Calculations on Cu2ZnGeTe4 [#82] with r2SCAN+rVV10 yield a surface energy γ of the lowest-energy face in its most stable termination of 0.41 J m-2.

Calculations on L12 Mn3Ge [#221] with r2SCAN yield a net magnetic moment μ of 0.00 μB/atom. Experiment gives Mn3Ge (D0_22, I4/mmm) a saturation moment per atom of 0.23 μB (298 K, composition Mn3.4Ge).

Calculations on YbAlO3 [#62] with r2SCAN yield a calculated VBM–CBM gap of 0.78 eV. In experiments on YbAlO3 (Pnma), the optical gap is 5.0 eV (295 K, optical absorption edge).

Calculations on Ga27As25N2 [#1] with HSE06 yield a calculated VBM–CBM gap of 0.86 eV.

Calculations on a La2NiTiO6(0 1 0) slab [#14] with the study of adsorption in HSE06+D4 (starting from r2SCAN's structures) yield a HSE06+D4 adsorption energy of hydrogen of -0.28 eV.

With a hydrogen-like model (on r2SCAN's band mass), we obtain for interstitial Ga in Ga8As7P [F-43m] (remark: a hydrogen-like estimate) a donor level below the CBM (DD-RSH-CAM) of 0.01 eV.

With r2SCAN, we obtain for FeNb3S6 [#182] a compression modulus of 83 GPa.

Calculations on La4Ge3 [#220] with r2SCAN yield a formation energy of -0.97 eV/atom.

Calculations on a fluorine interstitial defect (F_i) in HfZr2C3 [#164] with r2SCAN yield a M_tot(host cell + one F atom) − M_tot(host cell) of 0.00 μ_B.

Calculations on Ho4Zr3O12 [#2] with r2SCAN+rVV10 yield a shear modulus G of 83 GPa and a Young's modulus E of 217 GPa.

Calculations on the (103) surface of Lu2Cu3Ga5 [P-4m2] with the study of adsorption in HSE06 (starting from r2SCAN's structures) (remark: on one of two sides that nearly tie) yield an E_ads(S) from HSE06 of -2.10 eV.

Calculations on a CdIn2Ga2P4Se(11-26) slab [#160] with r2SCAN+rVV10 yield an E_surf of 0.89 J m-2.

Calculations on Na5YO4 [#59] with r2SCAN+rVV10 yield a density of 2.81 g/cc, an energy relative to the most stable decomposition products of 90 meV atom⁻¹ and an atomisation energy per atom of 4.12 eV/atom.

Calculations on zinc blende ZnPo with r2SCAN+rVV10 yield a density of 7.33 g/cc, an energy relative to the most stable decomposition products of -260 meV atom⁻¹ and an atomisation energy per atom of 2.34 eV/atom. In the lab, it shows a density of 7.2 g/cm³ (sphalerite).

With r2SCANh, we obtain for Ba16Zr12Ti3GeO48 [#225] a calculated VBM–CBM gap of 4.02 eV.

With r2SCAN, we obtain for dilute-limit Br incorporation in HfZr4N6 [#63] a solution energy of Br on the N site of 1.53 eV, a solution energy of Br on the N site at saturation of 3.35 eV and a volume change per Br atom substituting for N of 16.0 Å^3.

Calculations on interstitial Zn in BiNbO4 [P-1] with r2SCAN, against HSE06's band edges yield a donor transition level below the conduction band minimum of 0.76 eV and a depth of the defect's deepest level from the nearer band edge of 0.76 eV.

Calculations on Y27SiB53 [P-6m2] with r2SCAN yield an atomic volume of 12.3 Å³ per atom.

With r2SCAN+rVV10, we obtain for BeSiP2 [I-42d] an E_surf of the energetically most favourable (001) termination of 1.403 J m-2.

Calculations on the neutral platinum vacancy (V_Pt) in LiPt7 [#225] with PBEsol yield a total magnetic moment change ΔM upon vacancy formation of 0.00 μ_B.

Calculations on a Ca3SiO5(21-32) slab [#186] with r2SCAN (remark: perhaps lowered by a distortion) yield an E_surf of 1.38 J m-2.

With r2SCAN, we obtain for an InAl2Sb3(0 1 0) slab [#9] an E_surf of 0.55 J m-2.

Calculations on CuCrF6 [#148] with r2SCAN+U yield an energy gain of the FM state over the most stable alternative spin configuration of -136 meV per magnetic atom.

Calculations on CaGa2S4 [Cccm] with r2SCAN yield a formation energy of -1.30 eV/atom.